Computed values

CsRbAu₂ (No. 225) / QSGW / minimum direct band gap (QSGW): 3.38 eV
sodium lanthanum disulfide (No. 186) / QSGW / minimum direct band gap (QSGW): 4.95 eV
Li₂PdO₃ (No. 12) / QSGW / minimum direct band gap (QSGW): 4.28 eV; vs expt.: band gap = 2.29 eV (UV-vis diffuse reflectance)
LaMgBeH7 (P1) / QSGW / minimum direct band gap (QSGW): 5.79 eV